## Al3InP2AsSb (Pmm2)
PET-MAD-S 1.6+D3(BJ) (machine-learned potential) results
longitudinal speed of sound in a polycrystal: 5.363 km/s
transverse speed of sound in a polycrystal: 2.980 km/s
elastic Debye temperature: 342.0 K

## Na3AgLi4S4 (P-43m)
DFT-PBE results
longitudinal speed of sound in a polycrystal: 4.845 km/s
transverse speed of sound in a polycrystal: 2.388 km/s
elastic Debye temperature: 297.1 K

## ordered Sn0.5Si0.375Ge0.125 (Cm)
PET-OMat-S (machine-learned potential) results
longitudinal speed of sound in a polycrystal: 4.498 km/s
transverse speed of sound in a polycrystal: 2.646 km/s
elastic Debye temperature: 286.3 K

## ordered SrSe0.25S0.75 (Pm-3m)
DFT-PBE results
longitudinal speed of sound in a polycrystal: 4.808 km/s
transverse speed of sound in a polycrystal: 2.853 km/s
elastic Debye temperature: 307.1 K

## zinc-blende GaSb
PET-OMat-S (machine-learned potential) results
longitudinal speed of sound in a polycrystal: 4.028 km/s
transverse speed of sound in a polycrystal: 2.391 km/s
elastic Debye temperature: 253.7 K
measured: longitudinal speed of sound = 4.26 km/s (298 K), transverse speed of sound = 2.52 km/s, Debye temperature = 266 K (referred to 0 K)

## InGaAl4B2P8 (Pm)
GFN1-xTB (tight binding) results
longitudinal speed of sound in a polycrystal: 6.719 km/s
transverse speed of sound in a polycrystal: 3.623 km/s
elastic Debye temperature: 446.7 K

## In2Ga2P2SbAs (Cm)
PET-OMAD-S+D3(BJ) (machine-learned potential) results
longitudinal speed of sound in a polycrystal: 4.324 km/s
transverse speed of sound in a polycrystal: 2.270 km/s
elastic Debye temperature: 259.9 K

## InGaAlAs3 (Imm2)
DFT-PBEsol results
longitudinal speed of sound in a polycrystal: 4.769 km/s
transverse speed of sound in a polycrystal: 2.670 km/s
elastic Debye temperature: 304.6 K

## In2Ga3AsN4 (P1)
PET-MAD-S 1.6 (machine-learned potential) results
longitudinal speed of sound in a polycrystal: 5.941 km/s
transverse speed of sound in a polycrystal: 3.282 km/s
elastic Debye temperature: 443.1 K

## Au6AsPS6 (R3)
DFT-PBEsol results
longitudinal speed of sound in a polycrystal: 2.403 km/s
transverse speed of sound in a polycrystal: 1.109 km/s
elastic Debye temperature: 135.9 K

## zinc-blende GaN (F-43m)
DFT-PBEsol results
longitudinal speed of sound in a polycrystal: 7.342 km/s
transverse speed of sound in a polycrystal: 4.170 km/s
elastic Debye temperature: 613.9 K
measured: GaN (P63mc): longitudinal speed of sound = 7.799 km/s (single crystal, average of measured single-crystal elastic constants), transverse speed of sound = 4.44 km/s (from the single-crystal elastic constants); GaN (wurtzite, P63mc): Debye temperature = 600 K

## AlInGa4N6 (Cm)
GFN1-xTB (tight binding) results
longitudinal speed of sound in a polycrystal: 5.480 km/s
transverse speed of sound in a polycrystal: 2.969 km/s
elastic Debye temperature: 414.8 K

## zinc-blende InSb
PET-OMat-S (machine-learned potential) results
longitudinal speed of sound in a polycrystal: 3.321 km/s
transverse speed of sound in a polycrystal: 1.736 km/s
elastic Debye temperature: 174.3 K
measured: longitudinal speed of sound = 3.7 km/s, transverse speed of sound = 1.91 km/s (293 K), Debye temperature = 206 K (zinc blende, average value)

## zinc-blende GaP
GFN1-xTB (tight binding) results
longitudinal speed of sound in a polycrystal: 5.660 km/s
transverse speed of sound in a polycrystal: 3.163 km/s
elastic Debye temperature: 371.0 K
measured: longitudinal speed of sound = 6.32 km/s (298 K), transverse speed of sound = 3.75 km/s, Debye temperature = 445 K (zincblende)

## zinc-blende AlP (F-43m)
SevenNet-l3i5 (machine-learned potential) results
longitudinal speed of sound in a polycrystal: 7.818 km/s
transverse speed of sound in a polycrystal: 4.236 km/s
elastic Debye temperature: 511.8 K
measured: Debye temperature = 687 K (300 K)

## Si4Ge3C (P-43m)
GFN1-xTB (tight binding) results
longitudinal speed of sound in a polycrystal: 6.657 km/s
transverse speed of sound in a polycrystal: 3.573 km/s
elastic Debye temperature: 441.4 K

## yttrium scandium aluminum nitride YScAl4N6 (Cm)
DFT-PBE results
longitudinal speed of sound in a polycrystal: 8.639 km/s
transverse speed of sound in a polycrystal: 4.965 km/s
elastic Debye temperature: 756.8 K

## MgCdGe2P4 (I-4)
DFT-PBEsol results
longitudinal speed of sound in a polycrystal: 5.502 km/s
transverse speed of sound in a polycrystal: 2.957 km/s
elastic Debye temperature: 350.6 K

## diamond cubic Si
DFT-PBEsol results
longitudinal speed of sound in a polycrystal: 8.704 km/s
transverse speed of sound in a polycrystal: 5.152 km/s
elastic Debye temperature: 625.1 K
measured: longitudinal speed of sound = 9.1 km/s, transverse speed of sound = 5845 m/s (diamond, 298 K), Debye temperature = 645 K (cubic, single crystal)

## CoCu intermetallic (P4/mmm)
DFT (LDA) results
longitudinal speed of sound in a polycrystal: 5.718 km/s
transverse speed of sound in a polycrystal: 2.729 km/s
elastic Debye temperature: 417.4 K

## ordered Li2Se0.75S0.25 (Pm-3m)
DFT-PBE results
longitudinal speed of sound in a polycrystal: 5.298 km/s
transverse speed of sound in a polycrystal: 3.280 km/s
elastic Debye temperature: 415.1 K

## Hf3ZrN4 (Pm-3m)
DFT-PBEsol results
longitudinal speed of sound in a polycrystal: 6.419 km/s
transverse speed of sound in a polycrystal: 3.674 km/s
elastic Debye temperature: 539.4 K

## Pd (Fm-3m)
EAM (force field) results
longitudinal speed of sound in a polycrystal: 4.659 km/s
transverse speed of sound in a polycrystal: 2.028 km/s
elastic Debye temperature: 278.3 K
measured: longitudinal speed of sound = 4.57 km/s (ultrasonic), transverse speed of sound = 2.005 km/s (cubic, 0 K), Debye temperature = 270 K (resistivity, Bloch-Grüneisen fit, high-temperature value (theta/3 to theta))

## zinc-blende Si0.5Ge0.5
DFT-PBE results
longitudinal speed of sound in a polycrystal: 6.284 km/s
transverse speed of sound in a polycrystal: 3.852 km/s
elastic Debye temperature: 452.4 K

## ordered Sn0.5Ge0.5F2 (C2221)
DFT-PBE results
longitudinal speed of sound in a polycrystal: 2.034 km/s
transverse speed of sound in a polycrystal: 1.255 km/s
elastic Debye temperature: 153.7 K

## scandium gallium oxide ScGa3O6 (R3)
DFT-PBEsol results
longitudinal speed of sound in a polycrystal: 7.462 km/s
transverse speed of sound in a polycrystal: 3.854 km/s
elastic Debye temperature: 592.3 K

## indium gallium phosphide In2GaP3 (Cmc21)
PET-OMat-S (machine-learned potential) results
longitudinal speed of sound in a polycrystal: 5.037 km/s
transverse speed of sound in a polycrystal: 2.884 km/s
elastic Debye temperature: 328.8 K

## ordered AlAs0.25P0.75 (P-43m)
PET-OMat-S (machine-learned potential) results
longitudinal speed of sound in a polycrystal: 7.217 km/s
transverse speed of sound in a polycrystal: 4.110 km/s
elastic Debye temperature: 489.1 K

## ZB InAs
optB88-vdW results
remark: doubtful: the k-mesh, or the interpolation on it, may be too coarse
longitudinal speed of sound in a polycrystal: 3.721 km/s
transverse speed of sound in a polycrystal: 1.869 km/s
elastic Debye temperature: 200.9 K
measured: longitudinal speed of sound = 4.28 km/s, transverse speed of sound = 2.35 km/s, Debye temperature = 249 K (sphalerite, 0 K)

## cubic GaAs
MACE-MPA-0 (machine-learned potential) results
longitudinal speed of sound in a polycrystal: 4.629 km/s
transverse speed of sound in a polycrystal: 2.556 km/s
elastic Debye temperature: 295.5 K
measured: longitudinal speed of sound = 5.24 km/s, transverse speed of sound = 3.35 km/s (single crystal, 300 K, piezoelectrically active shear mode), Debye temperature = 355 K (zincblende)

## L12 PtNi3 (Pm-3m)
PET-OMat-S (machine-learned potential) results
longitudinal speed of sound in a polycrystal: 5.058 km/s
transverse speed of sound in a polycrystal: 2.645 km/s
elastic Debye temperature: 383.6 K

## In3Al3SbP3As2 (Cm)
MACE-MPA-0+D3(BJ) (machine-learned potential) results
longitudinal speed of sound in a polycrystal: 5.066 km/s
transverse speed of sound in a polycrystal: 2.599 km/s
elastic Debye temperature: 296.2 K